| Crystal | Symmetry | Case | Functional | Result | observed |
|---|---|---|---|---|---|
| RbMoBr4 | P4/mmm | - | r²SCAN+U+rVV10 | ΔH_f -1.06 eV atom⁻¹ | - |
| AgPbCuMn₂Te₄ | Cmc2₁ | - | r2SCAN meta-GGA | volume per atom 29.7 Å³/atom | - |
| HgAuI3 | I-42d | no spin | r²SCAN+rVV10 | calculated bandgap energy 1.91 eV | - |
| TiTe₂ | R3̄m | - | r²SCAN+D4 | ΔH_f -0.82 eV atom⁻¹ | TiTe2 (P-3m1): formation enthalpy = -50.9 kcal/mol |
| NiReSbO₆ | P4₂nm | - | r2SCAN meta-GGA | volume per atom 10.9 Å³/atom | - |
| KCdAu₃(CN)₆ | P312 | - | r2SCAN meta-GGA | ΔH_f 0.12 eV atom⁻¹ | - |
| RbScTa2O7 | I-4m2 | - | HSE06 hybrid DFT | calculated bandgap energy 3.59 eV | - |
| C₃H₃N₃Cl₄ | C2 | - | r²SCAN+rVV10 | total magnetic moment per atom 0.00 μB per atom | - |
| PbF₂ | P2₁/m | - | HSE06 hybrid DFT | calculated bandgap energy 5.55 eV | PbF2 (CaF2 type, Fm-3m): band gap = 5.0 eV (approximate) |
| Ce₃AcTe₂F₈ | Pmc2₁ | - | r²SCAN+U | compression modulus 90 GPa | - |
| Sr2MgWO6 | I4/m | - | HSE06 hybrid DFT | total magnetic moment per atom 0.00 μB per atom | - |
| scheelite-type YPO₄ | - | - | r2SCAN meta-GGA | volume per atom 10.8 Å³/atom | YPO4 (I41/amd): volume = 11.90 Å³/atom (diffraction) |
| Y(OH)F₂·H₂O | Pnma | - | the Bethe-Salpeter equation (on r²SCAN's bands) | BSE-calculated electron–hole binding energy of the lowest-lying spin-singlet exciton 1.185 eV; energy of the first bright exciton relative to the lowest singlet exciton 4 meV; E(first non-dark singlet) − E(S_1) 4 meV; first bright exciton's total oscillator strength 0.42 per nm³; lowest bright exciton oscillator strength for optimally polarised light 1.3 per nm³; energy of the lowest singlet exciton relative to the lowest triplet 237.8 meV | - |
| KNi4Be2As2 | I4/mmm | - | r2SCAN meta-GGA | total magnetic moment per atom 0.00 μB per atom | - |
| TiO(OH)₂ | Cm | - | r²SCAN+rVV10, harmonic | lowest zone-centre optical mode frequency calculated with r2SCAN (negative if imaginary) 156 cm⁻¹; highest q = 0 phonon frequency from the analytic part of the r2SCAN dynamical matrix 3677 cm⁻¹; lowest wavenumber of the cell-doubling phonons calculated with r2SCAN (negative if imaginary) 27 cm⁻¹; r2SCAN imaginary soft-mode frequency (most negative value, 0 if none) 0 cm⁻¹; highest frequency in the r²SCAN phonon dispersion 3682 cm⁻¹; mode-averaged phonon frequency ω_avg from the r2SCAN meta-GGA 802 cm⁻¹ | - |
| TiCl3 | P6322 | - | DFT (PBE) | volume per atom 22.4 Å³/atom | TiCl3 (R-3): volume = 24.04 Å³/atom (diffraction) |
| Ca₃NF₃ | Pm3̄m | - | r2SCAN meta-GGA | theoretical density 2.91 g/cm3; energy above the lowest-energy combination of other phases 33 meV/atom; cohesive energy 5.03 eV atom⁻¹ | - |
| Na₂CrNbO₄ | P6₃/mmc | - | r2SCAN meta-GGA | ΔH_f -2.38 eV atom⁻¹ | - |
| RbZnP | P6₃/mmc | - | HSEsol | ΔH_f -0.48 eV atom⁻¹ | - |
| MgVO₂ | R3̄m | - | HSE06 hybrid DFT | calculated bandgap energy 3.25 eV | - |
| GdPdAuIn | R3̄m | - | r2SCAN meta-GGA | calculated bandgap energy 0.00 eV | - |
| Co₅O₄(PO₄) | I4̄m2 | - | r2SCAN meta-GGA | volume per atom 10.0 Å³/atom | - |
| LiBC₄N₄ | P4̄3m | - | DFT (PBE) | ΔH_f -0.01 eV atom⁻¹ | - |
| perovskite RbMnF3 | Pm-3m | double counting: following, kelvin: 600 | PBEsol+DMFT at 600 K, paramagnetic | paramagnetic DFT+DMFT gap 6.3 eV; largest PM-state long-lived site magnetic moment along one axis calculated with DMFT 4.9 μB; largest single-axis instantaneous local moment from dynamical mean-field theory 4.92 μB | - |